Relaxed structures from a DFT study of B on Nb's site in LiNbO3 (R3c)

They can include metastable forms and reference structures, such as a clean host or a free molecule. Learned potentials proposed many of the starting structures, and made any amorphous part.

A periodic cell (BLi16Nb15O48, charge +1, net moment 1 μB), relaxed in HSE06 with forces of up to 0.34 eV/Å left:
80
Lattice="-5.1376 -8.8986 0 -10.2753 0 0 -5.1376 -2.9662 -9.2559" pbc="T T T"
Li -20.415 -11.792 -9.178
Li -12.798 -7.386 -9.236
Nb -17.956 -10.325 -8.586
Nb -10.252 -5.955 -8.56
Nb -12.761 -10.444 -8.456
Nb -15.441 -5.928 -8.518
O -9.305 -10.421 -7.922
O -17.287 -8.816 -7.668
O -9.262 -7.256 -7.678
O -11.902 -6.201 -7.671
O -6.794 -6.181 -7.688
O -9.698 -4.427 -7.65
O -11.866 -2.797 -7.653
O -14.426 -10.616 -7.64
O -12.173 -8.924 -7.58
O -14.389 -7.177 -7.619
O -6.69 -2.916 -7.491
O -15.023 -4.338 -7.429
Li -12.856 -4.476 -7.051
Li -15.378 -8.876 -6.953
Li -10.193 -8.937 -7.048
Li -7.901 -4.578 -6.896
B -5.729 -3.619 -6.598
Nb -10.354 -2.923 -6.252
Nb -7.689 -7.465 -6.231
Nb -12.802 -7.397 -6.206
O -4.944 -2.507 -5.772
O -6.314 -4.384 -5.561
O -16.054 -10.298 -5.353
O -8.722 -8.791 -5.367
O -13.834 -8.705 -5.353
O -8.395 -5.964 -5.368
O -11.473 -4.185 -5.353
O -10.894 -10.486 -5.346
O -11.184 -7.664 -5.303
O -16.35 -7.62 -5.32
O -13.432 -5.841 -5.342
O -8.766 -3.235 -5.326
Li -5.137 -5.843 -4.731
Li -10.205 -5.914 -4.63
Li -7.809 -1.553 -4.629
Li -7.596 -10.217 -4.489
Nb -7.656 -4.473 -3.988
Nb -15.361 -8.871 -3.903
Nb -10.167 -8.83 -3.857
Nb -12.733 -4.582 -3.809
O -11.828 -9.149 -3.083
O -6.648 -5.758 -3.073
O -4.196 -4.625 -3.131
O -12.205 -2.947 -3.06
O -7.069 -2.945 -3.091
O -6.727 -9.118 -3.019
O -14.727 -7.371 -3.027
O -9.513 -7.38 -2.959
O -11.765 -5.845 -2.977
O -9.3 -4.714 -3.042
O -9.237 -1.313 -3.048
O -4.069 -1.32 -3.05
Li -10.226 -2.977 -2.372
Li -5.109 -2.966 -2.385
Li -12.78 -7.471 -2.278
Li -7.582 -7.421 -2.278
Nb -5.1 -5.93 -1.612
Nb -7.665 -1.491 -1.617
Nb -2.525 -1.489 -1.574
Nb -10.131 -5.914 -1.523
O -13.384 -8.831 -0.787
O -13.692 -6.077 -0.832
O -8.271 -8.871 -0.671
O -11.158 -7.236 -0.737
O -6.096 -7.231 -0.692
O -10.835 -4.385 -0.69
O -5.745 -4.409 -0.747
O -3.53 -2.793 -0.708
O -11.165 -1.692 -0.699
O -6.03 -1.718 -0.746
O -8.548 -6.143 -0.603
O -8.673 -2.72 -0.632
Li -12.802 -4.443 -0.008
Li -5.108 -0.014 -0.01

A periodic cell (BLi16Nb15O48), relaxed in HSE06 with forces of up to 0.20 eV/Å left:
80
Lattice="-5.1376 -8.8986 0 -10.2753 0 0 -5.1376 -2.9662 -9.2559" pbc="T T T"
Li -20.404 -11.775 -9.156
Li -12.813 -7.392 -9.232
Nb -17.941 -10.314 -8.606
Nb -12.745 -10.443 -8.451
Nb -10.248 -5.97 -8.548
Nb -15.437 -5.891 -8.497
O -9.297 -10.394 -7.988
O -17.278 -8.801 -7.682
O -9.275 -7.266 -7.664
O -11.909 -6.182 -7.674
O -6.801 -6.169 -7.703
O -11.861 -2.789 -7.661
O -14.423 -10.616 -7.645
O -12.194 -8.891 -7.597
O -14.402 -7.173 -7.619
O -9.686 -4.432 -7.649
O -6.654 -2.842 -7.458
O -15.02 -4.335 -7.398
Li -15.376 -8.864 -6.963
Li -12.871 -4.449 -7.047
Li -10.236 -9.136 -6.895
Li -7.851 -4.559 -6.897
B -5.651 -3.515 -6.493
Nb -10.349 -2.925 -6.261
Nb -7.693 -7.469 -6.229
Nb -12.804 -7.392 -6.212
O -4.844 -2.525 -5.752
O -6.346 -4.353 -5.545
O -16.057 -10.296 -5.364
O -13.83 -8.704 -5.356
O -8.395 -5.961 -5.373
O -13.453 -5.829 -5.351
O -11.482 -4.171 -5.363
O -10.853 -10.377 -5.297
O -8.681 -8.783 -5.348
O -16.345 -7.611 -5.329
O -11.204 -7.63 -5.297
O -8.77 -3.219 -5.322
Li -5.149 -5.837 -4.74
Li -7.664 -1.573 -4.689
Li -10.185 -5.974 -4.586
Li -7.639 -10.257 -4.521
Nb -7.651 -4.473 -4.002
Nb -15.362 -8.891 -3.909
Nb -10.22 -8.916 -3.894
Nb -12.756 -4.578 -3.831
O -11.87 -9.141 -3.059
O -6.653 -5.763 -3.076
O -9.316 -4.728 -3.062
O -4.212 -4.633 -3.129
O -7.089 -2.959 -3.062
O -12.217 -2.949 -3.064
O -6.731 -9.124 -3.021
O -14.736 -7.385 -3.029
O -9.557 -7.407 -2.997
O -11.793 -5.835 -2.992
O -9.257 -1.325 -3.037
O -4.073 -1.326 -3.018
Li -10.23 -3.008 -2.354
Li -5.12 -2.974 -2.417
Li -12.787 -7.473 -2.287
Li -7.624 -7.428 -2.323
Nb -10.126 -5.928 -1.554
Nb -5.103 -5.935 -1.617
Nb -7.668 -1.492 -1.612
Nb -2.529 -1.489 -1.575
O -13.684 -6.063 -0.863
O -13.396 -8.834 -0.785
O -11.17 -7.243 -0.753
O -8.267 -8.882 -0.656
O -6.098 -7.234 -0.695
O -10.815 -4.394 -0.709
O -5.748 -4.414 -0.745
O -3.525 -2.798 -0.702
O -11.164 -1.69 -0.692
O -6.035 -1.719 -0.745
O -8.547 -6.153 -0.633
O -8.679 -2.716 -0.617
Li -12.767 -4.441 -0.025
Li -5.107 -0.014 -0.019

A periodic cell (BLi16Nb15O48, charge -1, net moment 1 μB), relaxed in HSE06 with forces of up to 0.21 eV/Å left:
80
Lattice="-5.1376 -8.8986 0 -10.2753 0 0 -5.1376 -2.9662 -9.2559" pbc="T T T"
Li -5.145 -2.951 -8.804
Nb -18.002 -10.351 -8.566
Nb -12.851 -10.41 -8.544
Nb -15.383 -5.907 -8.55
Nb -10.282 -5.912 -8.534
O -9.321 -10.448 -7.825
O -14.674 -4.476 -7.811
O -6.829 -2.834 -7.788
O -14.535 -10.584 -7.677
O -17.321 -8.811 -7.678
O -14.396 -7.276 -7.67
O -9.26 -7.223 -7.677
O -11.903 -6.172 -7.663
O -9.661 -4.402 -7.661
O -11.861 -2.785 -7.658
O -12.192 -8.881 -7.644
O -6.76 -6.127 -7.625
Li -10.275 -9.002 -7.015
Li -15.42 -8.897 -7
Li -7.49 -4.374 -6.89
Li -12.989 -4.312 -6.914
Nb -12.862 -7.449 -6.266
Nb -7.696 -7.403 -6.284
Nb -10.296 -2.935 -6.268
O -16.076 -10.333 -5.356
O -13.869 -8.747 -5.357
O -8.748 -8.737 -5.39
O -11.213 -7.741 -5.364
O -8.289 -5.865 -5.362
O -11.355 -4.227 -5.376
O -8.66 -3.172 -5.36
O -5.53 -1.846 -5.354
O -16.363 -7.626 -5.348
O -13.457 -5.938 -5.346
O -14.004 -3.24 -5.271
B -5.082 -3.187 -5.319
O -5.991 -4.181 -5.25
Li -10.287 -5.881 -4.668
Li -2.625 -1.499 -4.657
Li -15.388 -5.933 -4.617
Li -7.883 -1.495 -4.518
Nb -15.439 -8.884 -3.927
Nb -10.219 -8.82 -3.91
Nb -12.841 -4.462 -3.917
Nb -7.711 -4.444 -3.928
O -11.885 -9.151 -3.115
O -6.791 -9.11 -3.054
O -14.797 -7.367 -3.061
O -9.592 -7.352 -3.052
O -11.823 -5.772 -3.085
O -9.345 -4.647 -3.071
O -12.237 -2.925 -3.059
O -7.078 -2.903 -3.069
O -9.282 -1.301 -3.059
O -4.134 -1.298 -3.057
O -6.711 -5.74 -3.04
O -4.202 -4.682 -3.032
Li -12.84 -7.422 -2.324
Li -7.67 -7.389 -2.27
Li -5.134 -2.96 -2.251
Li -10.289 -2.944 -2.319
Nb -10.276 -5.889 -1.591
Nb -5.134 -5.93 -1.597
Nb -7.712 -1.481 -1.617
Nb -2.574 -1.46 -1.605
O -13.423 -8.838 -0.776
O -8.387 -8.827 -0.79
O -11.244 -7.243 -0.784
O -13.74 -6.112 -0.794
O -10.953 -4.394 -0.762
O -8.703 -2.822 -0.793
O -6.17 -7.212 -0.747
O -8.648 -6.087 -0.748
O -5.761 -4.397 -0.734
O -3.591 -2.774 -0.737
O -11.234 -1.716 -0.738
O -6.076 -1.703 -0.728
Li -10.305 -8.878 -0.019
Li -7.686 -4.46 -0.021
Li -2.569 -4.415 -0.028

A periodic cell (BLi16Nb15O48, charge -2), relaxed in HSE06 with forces of up to 0.11 eV/Å left:
80
Lattice="-5.1376 -8.8986 0 -10.2753 0 0 -5.1376 -2.9662 -9.2559" pbc="T T T"
Li -5.14 -2.969 -8.854
Nb -12.859 -10.414 -8.571
Nb -18.008 -10.349 -8.571
Nb -15.372 -5.928 -8.572
Nb -10.273 -5.93 -8.529
O -9.315 -10.455 -7.812
O -14.671 -4.506 -7.812
O -6.841 -2.838 -7.813
O -14.546 -10.585 -7.697
O -12.214 -8.882 -7.664
O -17.305 -8.81 -7.694
O -14.392 -7.306 -7.692
O -9.268 -7.224 -7.651
O -11.901 -6.165 -7.657
O -6.751 -6.14 -7.665
O -9.661 -4.412 -7.653
O -11.859 -2.778 -7.664
Li -15.415 -8.901 -6.999
Li -10.339 -9.141 -6.89
Li -7.459 -4.386 -6.893
Li -13.006 -4.291 -6.905
Nb -12.869 -7.442 -6.276
Nb -7.674 -7.421 -6.278
Nb -10.288 -2.931 -6.275
O -16.068 -10.329 -5.362
O -13.85 -8.752 -5.361
O -8.688 -8.714 -5.363
O -11.225 -7.746 -5.384
O -16.33 -7.619 -5.354
O -13.48 -5.92 -5.367
O -8.231 -5.841 -5.391
O -11.375 -4.21 -5.392
O -8.665 -3.165 -5.358
O -6.003 -4.055 -5.199
O -3.762 -3.17 -5.197
B -5.139 -2.965 -5.239
O -5.65 -1.671 -5.202
Li -5.135 -5.846 -4.709
Li -7.634 -1.525 -4.713
Li -2.639 -1.52 -4.71
Li -10.278 -5.93 -4.649
Nb -15.412 -8.896 -3.925
Nb -10.273 -8.939 -3.942
Nb -12.881 -4.425 -3.944
Nb -7.673 -4.425 -3.942
O -11.912 -9.129 -3.057
O -9.639 -7.377 -3.106
O -11.844 -5.757 -3.108
O -6.692 -5.752 -3.056
O -9.341 -4.662 -3.107
O -12.222 -2.919 -3.057
O -6.77 -9.104 -3.044
O -14.769 -7.387 -3.041
O -4.204 -4.677 -3.011
O -7.08 -2.924 -3.007
O -9.29 -1.313 -3.039
O -4.132 -1.305 -3.005
Li -12.818 -7.403 -2.349
Li -7.726 -7.398 -2.349
Li -10.277 -2.994 -2.349
Li -5.137 -2.969 -2.246
Nb -10.278 -5.931 -1.657
Nb -5.134 -5.94 -1.606
Nb -7.719 -1.483 -1.609
Nb -2.565 -1.471 -1.605
O -8.394 -8.841 -0.79
O -11.263 -7.257 -0.807
O -13.739 -6.109 -0.786
O -8.64 -6.125 -0.801
O -10.93 -4.417 -0.805
O -8.7 -2.847 -0.791
O -13.456 -8.856 -0.741
O -6.157 -7.227 -0.746
O -5.765 -4.414 -0.726
O -3.573 -2.787 -0.725
O -11.221 -1.715 -0.736
O -6.083 -1.7 -0.718
Li -10.317 -8.874 -0.039
Li -7.703 -4.492 -0.042
Li -12.804 -4.426 -0.042

A periodic cell (BLi16Nb15O48, charge -1, net moment 1 μB), relaxed in HSE06 with forces of up to 0.24 eV/Å left:
80
Lattice="-5.1376 -8.8986 0 -10.2753 0 0 -5.1376 -2.9662 -9.2559" pbc="T T T"
Li -5.151 -2.95 -8.856
Nb -12.855 -10.408 -8.555
Nb -18.002 -10.348 -8.572
Nb -15.379 -5.911 -8.562
Nb -10.283 -5.909 -8.541
O -9.318 -10.44 -7.829
O -14.671 -4.484 -7.82
O -6.84 -2.837 -7.803
O -14.54 -10.578 -7.682
O -17.313 -8.811 -7.68
O -14.397 -7.284 -7.677
O -9.269 -7.226 -7.672
O -11.901 -6.164 -7.659
O -9.657 -4.404 -7.657
O -11.857 -2.779 -7.652
O -12.202 -8.874 -7.647
O -6.76 -6.135 -7.63
Li -10.266 -8.957 -7.047
Li -15.418 -8.897 -6.995
Li -7.505 -4.379 -6.906
Li -12.986 -4.306 -6.912
Nb -12.87 -7.449 -6.271
Nb -7.686 -7.403 -6.292
Nb -10.295 -2.928 -6.272
O -13.868 -8.742 -5.356
O -8.753 -8.739 -5.393
O -11.215 -7.742 -5.367
O -13.46 -5.927 -5.351
O -8.275 -5.859 -5.369
O -11.351 -4.225 -5.375
O -8.654 -3.172 -5.36
O -5.54 -1.838 -5.354
O -16.07 -10.333 -5.349
O -16.364 -7.63 -5.343
O -13.984 -3.224 -5.276
B -5.067 -3.161 -5.327
O -5.987 -4.153 -5.245
Li -15.397 -5.911 -4.656
Li -10.289 -5.881 -4.685
Li -2.638 -1.525 -4.704
Li -7.866 -1.479 -4.554
Nb -15.44 -8.88 -3.918
Nb -10.216 -8.819 -3.914
Nb -12.839 -4.467 -3.919
Nb -7.711 -4.435 -3.932
O -11.887 -9.157 -3.123
O -9.59 -7.351 -3.056
O -11.819 -5.785 -3.089
O -6.702 -5.738 -3.052
O -9.351 -4.646 -3.078
O -12.23 -2.925 -3.065
O -7.074 -2.91 -3.054
O -9.288 -1.302 -3.05
O -4.137 -1.301 -3.062
O -6.788 -9.095 -3.036
O -14.782 -7.372 -3.05
O -4.195 -4.669 -3.028
Li -12.827 -7.424 -2.338
Li -7.675 -7.38 -2.281
Li -10.293 -2.95 -2.335
Li -5.133 -2.957 -2.273
Nb -10.278 -5.896 -1.601
Nb -5.13 -5.924 -1.603
Nb -7.711 -1.483 -1.619
Nb -2.58 -1.462 -1.607
O -13.425 -8.843 -0.772
O -8.397 -8.831 -0.79
O -11.246 -7.251 -0.792
O -13.737 -6.102 -0.789
O -8.641 -6.091 -0.765
O -10.955 -4.398 -0.772
O -8.702 -2.83 -0.792
O -6.163 -7.21 -0.747
O -5.769 -4.402 -0.73
O -3.588 -2.779 -0.738
O -11.239 -1.717 -0.739
O -6.075 -1.696 -0.727
Li -10.307 -8.87 -0.026
Li -7.693 -4.468 -0.025
Li -2.567 -4.415 -0.039

A periodic cell (BLi16Nb15O48, charge +2), relaxed in HSE06 with forces of up to 0.19 eV/Å left:
80
Lattice="-5.1376 -8.8986 0 -10.2753 0 0 -5.1376 -2.9662 -9.2559" pbc="T T T"
Li -15.39 -11.833 -9.238
Li -7.779 -7.388 -9.246
Li -12.859 -7.34 -9.23
Nb -17.968 -10.383 -8.595
Nb -12.842 -10.329 -8.576
Nb -15.461 -5.87 -8.563
Nb -10.301 -5.873 -8.52
O -14.893 -4.179 -7.784
O -9.451 -10.707 -7.719
O -12.195 -8.856 -7.652
O -9.268 -7.195 -7.651
O -11.868 -2.765 -7.656
O -6.528 -2.742 -7.69
O -14.422 -10.621 -7.644
O -17.433 -8.876 -7.646
O -14.412 -7.1 -7.639
O -11.905 -6.132 -7.61
O -6.774 -6.117 -7.637
O -9.653 -4.382 -7.623
B -5.153 -2.906 -7.623
Li -10.219 -8.87 -7.111
Li -15.427 -8.875 -6.967
Li -13.031 -4.32 -6.888
Li -7.557 -4.326 -6.895
Nb -12.839 -7.411 -6.215
Nb -7.752 -7.387 -6.242
Nb -10.288 -2.961 -6.217
O -16.074 -10.335 -5.367
O -13.87 -8.732 -5.387
O -8.803 -8.736 -5.378
O -16.387 -7.624 -5.371
O -11.194 -7.727 -5.326
O -8.287 -5.851 -5.319
O -11.379 -4.21 -5.329
O -14.002 -3.339 -5.269
O -8.65 -3.183 -5.319
O -5.13 -3.102 -5.346
O -13.432 -5.964 -5.245
O -5.929 -4.283 -5.224
Li -10.309 -5.819 -4.668
Li -2.71 -1.556 -4.722
Li -15.366 -5.938 -4.606
Li -7.92 -1.471 -4.507
Nb -15.461 -8.86 -3.97
Nb -7.711 -4.422 -3.877
Nb -10.181 -8.722 -3.842
Nb -12.86 -4.47 -3.849
O -11.853 -9.141 -3.131
O -7.069 -2.869 -3.056
O -4.125 -1.283 -3.091
O -6.753 -9.079 -2.986
O -14.826 -7.391 -3.005
O -11.803 -5.769 -2.977
O -6.723 -5.722 -3.003
O -4.209 -4.68 -2.956
O -9.338 -4.622 -2.968
O -12.249 -2.919 -3.044
O -9.299 -1.243 -3.014
O -9.558 -7.302 -2.93
Li -5.131 -2.924 -2.471
Li -12.872 -7.444 -2.399
Li -10.308 -2.876 -2.377
Li -7.626 -7.375 -2.287
Nb -5.161 -5.855 -1.566
Nb -7.669 -1.482 -1.611
Nb -2.633 -1.475 -1.607
Nb -10.29 -5.843 -1.541
Li -15.411 -8.88 -1.14
O -13.434 -8.795 -0.825
O -6.184 -7.232 -0.772
O -11.231 -1.699 -0.789
O -8.353 -8.847 -0.703
O -11.271 -7.192 -0.661
O -13.824 -6.119 -0.662
O -10.933 -4.35 -0.65
O -5.822 -4.381 -0.668
O -3.602 -2.78 -0.715
O -8.701 -2.729 -0.702
O -6.061 -1.653 -0.693
O -8.659 -6.096 -0.633

A periodic cell (BLi16Nb15O48, charge +4), relaxed in DD-RSH-CAM with forces of up to 0.34 eV/Å left:
80
Lattice="-5.1376 -8.8986 0 -10.2753 0 0 -5.1376 -2.9662 -9.2559" pbc="T T T"
Li -7.776 -7.441 -9.228
Li -12.798 -7.314 -9.224
Li -10.187 -3.021 -9.224
Nb -17.931 -10.41 -8.57
Nb -12.791 -10.333 -8.557
Nb -15.438 -5.925 -8.565
Nb -10.249 -5.922 -8.548
O -9.431 -10.758 -7.758
O -14.824 -4.211 -7.784
B -5.098 -2.96 -7.788
O -6.46 -2.813 -7.769
O -14.328 -10.695 -7.614
O -17.46 -8.905 -7.625
O -12.159 -8.901 -7.585
O -9.219 -7.19 -7.639
O -14.367 -7.083 -7.619
O -11.86 -6.202 -7.637
O -6.722 -6.091 -7.586
O -9.682 -4.408 -7.631
O -11.871 -2.791 -7.601
Li -10.161 -8.88 -7.137
Li -12.836 -4.526 -7.147
Li -7.74 -4.376 -7.107
Li -15.382 -8.886 -6.911
Nb -12.795 -7.396 -6.21
Nb -7.706 -7.393 -6.217
Nb -10.291 -2.98 -6.21
O -16 -10.336 -5.363
O -13.845 -8.68 -5.372
O -16.359 -7.644 -5.358
O -8.767 -8.688 -5.332
O -11.193 -7.677 -5.278
O -8.285 -5.869 -5.286
O -13.384 -5.837 -5.316
O -11.345 -4.24 -5.3
O -8.678 -3.273 -5.294
O -5.895 -4.095 -5.224
O -5.255 -3.049 -5.147
O -5.879 -2.021 -5.146
Li -10.26 -5.929 -4.995
Li -7.582 -10.174 -4.47
Li -15.269 -6.038 -4.521
Li -7.929 -1.542 -4.505
Nb -15.384 -8.873 -3.975
Nb -10.153 -8.722 -3.796
Nb -12.697 -4.625 -3.778
Nb -7.904 -4.481 -3.789
O -11.798 -9.172 -3.092
O -6.701 -5.678 -3.07
O -4.16 -4.695 -3.078
O -12.267 -2.968 -3.104
O -7.121 -2.933 -3.07
O -4.062 -1.277 -3.083
O -6.692 -9.14 -3.014
O -14.806 -7.384 -3.023
O -9.245 -1.233 -3.019
O -9.545 -7.324 -2.858
O -9.435 -4.636 -2.854
O -11.804 -5.87 -2.847
Li -12.883 -7.542 -2.329
Li -7.541 -7.419 -2.314
Li -10.322 -2.828 -2.341
Li -5.1 -2.966 -2.242
Nb -5.109 -5.872 -1.602
Nb -7.643 -1.512 -1.605
Nb -2.6 -1.497 -1.602
Nb -10.248 -5.929 -1.421
Li -15.395 -8.904 -1.163
O -13.392 -8.832 -0.818
O -6.158 -7.2 -0.808
O -11.199 -1.767 -0.817
O -8.27 -8.889 -0.689
O -13.806 -6.163 -0.68
O -5.741 -4.385 -0.712
O -3.573 -2.8 -0.713
O -8.679 -2.736 -0.689
O -6.034 -1.715 -0.707
O -11.229 -7.258 -0.573
O -8.619 -6.119 -0.562
O -10.91 -4.433 -0.561

A periodic cell (BLi16Nb15O48, charge +4), relaxed in DD-RSH-CAM with forces of up to 0.30 eV/Å left:
80
Lattice="-5.1376 -8.8986 0 -10.2753 0 0 -5.1376 -2.9662 -9.2559" pbc="T T T"
Li -7.776 -7.444 -9.227
Li -12.807 -7.315 -9.227
Li -10.189 -3.02 -9.225
Nb -17.939 -10.413 -8.571
Nb -12.789 -10.336 -8.554
Nb -15.444 -5.927 -8.568
Nb -10.252 -5.926 -8.55
O -9.434 -10.76 -7.751
O -14.832 -4.216 -7.774
B -5.104 -2.963 -7.775
O -6.466 -2.813 -7.754
O -14.332 -10.7 -7.615
O -17.465 -8.907 -7.621
O -12.164 -8.9 -7.584
O -9.224 -7.191 -7.64
O -14.368 -7.088 -7.619
O -11.865 -6.201 -7.639
O -6.726 -6.095 -7.587
O -9.686 -4.412 -7.633
O -11.87 -2.787 -7.597
Li -10.167 -8.887 -7.141
Li -12.848 -4.516 -7.149
Li -7.744 -4.383 -7.126
Li -15.386 -8.886 -6.903
Nb -12.8 -7.399 -6.207
Nb -7.705 -7.394 -6.216
Nb -10.289 -2.98 -6.21
O -15.998 -10.34 -5.365
O -13.848 -8.679 -5.372
O -16.359 -7.654 -5.356
O -8.768 -8.68 -5.326
O -11.196 -7.673 -5.28
O -8.275 -5.862 -5.293
O -13.387 -5.837 -5.315
O -11.342 -4.245 -5.302
O -8.669 -3.275 -5.296
O -5.806 -4.074 -5.211
O -5.143 -2.999 -5.153
O -5.854 -1.957 -5.156
Li -10.257 -5.927 -5.076
Li -7.601 -10.18 -4.477
Li -15.252 -6.051 -4.513
Li -7.916 -1.549 -4.512
Nb -15.386 -8.882 -3.965
Nb -10.164 -8.714 -3.8
Nb -12.692 -4.632 -3.778
Nb -7.911 -4.475 -3.792
O -11.805 -9.167 -3.088
O -6.695 -5.672 -3.08
O -4.157 -4.71 -3.078
O -12.275 -2.968 -3.108
O -7.127 -2.933 -3.062
O -4.071 -1.265 -3.079
O -6.697 -9.141 -3.012
O -14.805 -7.396 -3.015
O -9.252 -1.245 -3.018
O -9.547 -7.323 -2.849
O -11.809 -5.871 -2.838
O -9.435 -4.632 -2.848
Li -12.884 -7.543 -2.319
Li -7.55 -7.416 -2.317
Li -5.098 -2.971 -2.255
Li -10.332 -2.836 -2.334
Nb -5.109 -5.876 -1.606
Nb -7.648 -1.513 -1.608
Nb -2.605 -1.499 -1.604
Nb -10.252 -5.931 -1.426
Li -15.398 -8.906 -1.142
O -13.397 -8.836 -0.809
O -6.167 -7.202 -0.808
O -11.204 -1.767 -0.815
O -8.275 -8.893 -0.682
O -13.811 -6.165 -0.677
O -5.746 -4.389 -0.715
O -3.58 -2.8 -0.719
O -8.686 -2.736 -0.687
O -6.04 -1.716 -0.708
O -11.232 -7.259 -0.57
O -8.621 -6.122 -0.561
O -10.913 -4.433 -0.558

A periodic cell (BLi16Nb15O48, charge +3, net moment 1 μB), relaxed in DD-RSH-CAM with forces of up to 0.13 eV/Å left:
80
Lattice="-5.1376 -8.8986 0 -10.2753 0 0 -5.1376 -2.9662 -9.2559" pbc="T T T"
Li -7.747 -7.445 -9.217
Li -12.785 -7.322 -9.226
Li -10.188 -3.004 -9.219
Nb -17.925 -10.409 -8.583
Nb -12.782 -10.348 -8.561
Nb -15.432 -5.929 -8.573
Nb -10.23 -5.921 -8.532
O -14.822 -4.224 -7.777
B -5.085 -2.967 -7.76
O -6.444 -2.811 -7.813
O -9.41 -10.767 -7.742
O -14.33 -10.706 -7.624
O -17.446 -8.902 -7.635
O -12.172 -8.902 -7.6
O -9.225 -7.208 -7.636
O -14.369 -7.101 -7.628
O -11.863 -6.205 -7.644
O -6.725 -6.126 -7.621
O -9.665 -4.421 -7.612
O -11.859 -2.791 -7.628
Li -10.173 -8.948 -7.05
Li -12.832 -4.519 -7.141
Li -15.389 -8.886 -6.899
Li -7.61 -4.358 -6.949
Nb -12.799 -7.389 -6.22
Nb -7.706 -7.401 -6.217
Nb -10.289 -2.977 -6.206
O -16.012 -10.33 -5.375
O -13.848 -8.682 -5.38
O -16.356 -7.646 -5.362
O -8.761 -8.699 -5.342
O -11.206 -7.696 -5.29
O -8.25 -5.863 -5.304
O -13.406 -5.839 -5.334
O -11.375 -4.237 -5.317
O -8.725 -3.248 -5.257
O -6.105 -4.064 -5.225
O -5.338 -2.97 -5.096
O -5.967 -1.869 -5.15
Li -10.209 -5.928 -4.846
Li -15.356 -5.876 -4.587
Li -7.581 -10.167 -4.477
Li -7.851 -1.551 -4.545
Nb -15.364 -8.866 -3.971
Nb -10.195 -8.79 -3.822
Nb -12.715 -4.621 -3.801
Nb -7.794 -4.46 -3.808
O -4.168 -4.712 -3.079
O -12.272 -2.974 -3.107
O -4.066 -1.292 -3.072
O -11.822 -9.147 -3.038
O -6.693 -9.15 -3.026
O -14.794 -7.395 -3.005
O -6.693 -5.714 -3.033
O -7.124 -2.934 -2.983
O -9.244 -1.237 -3.016
O -9.573 -7.366 -2.909
O -11.805 -5.861 -2.885
O -9.389 -4.681 -2.916
Li -10.301 -2.856 -2.364
Li -12.872 -7.537 -2.303
Li -7.552 -7.433 -2.326
Li -5.099 -2.983 -2.322
Nb -5.107 -5.877 -1.598
Nb -7.641 -1.506 -1.583
Nb -2.595 -1.504 -1.607
Nb -10.22 -5.929 -1.477
Li -15.4 -8.904 -1.145
O -13.414 -8.824 -0.801
O -6.15 -7.209 -0.804
O -11.194 -1.773 -0.825
O -8.273 -8.893 -0.706
O -13.792 -6.156 -0.685
O -5.734 -4.386 -0.713
O -3.572 -2.804 -0.71
O -8.679 -2.737 -0.674
O -6.039 -1.697 -0.677
O -11.231 -7.241 -0.607
O -8.61 -6.145 -0.594
O -10.876 -4.434 -0.605

A periodic cell (BLi16Nb15O48, charge +2, net moment 2 μB), relaxed in DD-RSH-CAM with forces of up to 0.31 eV/Å left:
80
Lattice="-5.1376 -8.8986 0 -10.2753 0 0 -5.1376 -2.9662 -9.2559" pbc="T T T"
Li -7.796 -7.43 -9.223
Li -12.819 -7.306 -9.226
Nb -17.878 -10.373 -8.686
Nb -15.498 -5.919 -8.558
Nb -12.829 -10.316 -8.546
Nb -10.271 -5.882 -8.532
O -9.441 -10.754 -7.869
O -14.884 -4.204 -7.801
B -5.125 -2.931 -7.804
O -9.273 -7.222 -7.673
O -11.872 -2.776 -7.665
O -6.486 -2.757 -7.748
O -14.369 -10.661 -7.613
O -17.49 -8.908 -7.645
O -12.192 -8.875 -7.572
O -14.421 -7.071 -7.617
O -11.906 -6.172 -7.64
O -6.786 -6.137 -7.601
O -9.697 -4.407 -7.607
Li -10.153 -8.957 -7.27
Li -12.89 -4.462 -7.138
Li -15.461 -8.862 -6.932
Li -7.48 -4.303 -6.875
Nb -12.808 -7.357 -6.197
Nb -7.817 -7.399 -6.218
Nb -10.337 -2.965 -6.211
O -16.057 -10.313 -5.369
O -8.868 -8.776 -5.37
O -13.885 -8.65 -5.368
O -16.454 -7.658 -5.351
O -13.453 -5.816 -5.328
O -6.374 -4.494 -5.261
O -11.43 -4.198 -5.298
O -8.773 -3.224 -5.27
O -3.726 -2.866 -5.325
O -4.852 -2.54 -5.262
O -11.25 -7.612 -5.235
O -8.492 -6.015 -5.246
Li -5.164 -5.869 -4.729
Li -10.273 -5.775 -4.628
Li -7.594 -10.163 -4.49
Li -7.971 -1.505 -4.476
Nb -15.421 -8.831 -3.983
Nb -7.592 -4.476 -3.997
Nb -10.178 -8.717 -3.81
Nb -12.79 -4.585 -3.787
O -11.835 -9.2 -3.168
O -4.231 -4.664 -3.063
O -6.733 -9.124 -3.008
O -14.827 -7.393 -3.001
O -12.292 -2.964 -3.048
O -7.116 -2.897 -3.045
O -9.296 -1.23 -3.036
O -4.101 -1.249 -3.033
O -11.863 -5.841 -2.905
O -6.761 -5.757 -2.915
O -9.465 -4.724 -2.94
O -9.573 -7.358 -2.834
Li -10.303 -2.886 -2.44
Li -12.863 -7.525 -2.34
Li -7.589 -7.409 -2.271
Li -5.144 -2.931 -2.327
Nb -5.178 -5.862 -1.601
Nb -10.174 -5.776 -1.559
Nb -7.671 -1.548 -1.627
Nb -2.618 -1.474 -1.584
Li -15.373 -8.879 -1.169
O -13.402 -8.837 -0.881
O -6.169 -7.208 -0.752
O -11.226 -1.718 -0.795
O -8.306 -8.857 -0.678
O -11.268 -7.195 -0.657
O -13.835 -6.137 -0.704
O -5.776 -4.381 -0.685
O -3.598 -2.772 -0.693
O -8.709 -2.743 -0.692
O -6.064 -1.7 -0.701
O -8.634 -6.09 -0.564
O -10.941 -4.376 -0.594
Li -10.244 -8.871 -0.01
